Simulation summary

## MgY2 in I4/mmm
r²SCAN results
Debye characteristic temperature from elastic data: 283.9 K

## LaMoN3 in P21/m, -1% (001) biaxial strain
GAM results
E(ε) − E(0): 2.157 meV per atom
average in-plane normal stress (+ tensile, − compressive): -1.712 GPa

## MnFe4PdNi2 in Pmmm
r²SCAN results
theoretical band-gap energy: 0.0 eV

## Cs2PoI6 in Fm-3m
PET-MAD-S 1.6 (machine-learned potential) results
volume: 47 Å3/atom
observed: volume 45.52 Å³/atom (diffraction)

## Nb3B4 in Immm, +2% biaxial strain in the (100) plane
MS0 results
theoretical band-gap energy: 0.0 eV
observed: unstrained Nb3B4 (Immm): band gap 0 eV (metallic, no gap)

## IrAgCu2Al4 in P3m1, +0.8% uniaxial deformation along [0001]
r²SCAN results
unit-cell parameter a: 4.190 angstrom
c-axis lattice parameter: 7.906 angstrom
D_calc: 7.393 g/cc
average nearest-neighbor distance: 2.533 angstrom
minimum first-shell distance around Cu: 2.509 angstrom
maximum first-shell bond length around copper: 3.243 angstrom

## Zr3InN2 in P63/mmc
HSE results
theoretical band-gap energy: 0.0 eV

## WAu4 in I4/m
PET-OMat-S (machine-learned potential) results
formation energy: 0.4 eV per atom

## CuGe2P3 in Imm2
GGA-PBEsol results
formation energy: -0.1 eV per atom

## La4Ni3PtO10 in P-1, -3% biaxial strain in the (001) plane, other dimensions held
GGA-PBEsol results
density of states within about 0.4 eV of the Fermi energy: 0.185 states/eV per atom
spin polarisation in the vicinity of the Fermi level: -23.48 %
maximum atom-resolved spin moment: 1.232 μ_B

## In4GaAs4Sb in R3m
r²SCAN results
unit-cell parameter a: 4.326 angstrom
c-axis lattice parameter: 52.91 angstrom
D_calc: 5.521 g/cc
average nearest-neighbor distance: 2.608 angstrom

## RuNiCu in Imm2, at 2.5 GPa
SCAN results
volume: 12 Å3/atom

## SrNiMnGe2 in I-4m2, -1.5% biaxial strain in the (110) plane
GAM results
density of states within about 0.2 eV of the Fermi energy: 0.508 states/eV per atom
spin polarisation in the vicinity of the Fermi level: 20.27 %
maximum atom-resolved spin moment: 3.645 μ_B

## Nb6CuAsP in P-6, +2.4% biaxial strain in the (0001) plane, other dimensions held
r²SCAN+SOC results
theoretical band-gap energy: 0.0 eV

## InGa6N3As4 in R3m
SevenNet-l3i5 (machine-learned potential) results
Voigt–Reuss–Hill shear modulus: 27.12 GPa
Young's modulus (Voigt–Reuss–Hill average): 72.41 GPa
elastic stiffness coefficient c11: 108.3 GPa
elastic stiffness coefficient c12: 58.38 GPa
elastic stiffness coefficient c13: 45.47 GPa
elastic stiffness coefficient c33: 145.6 GPa

## AuSnP in C2, with the lattice vectors of AuSnAs
r²SCAN results
density of states within about 0.2 eV of the Fermi energy: 0.075 states/eV per atom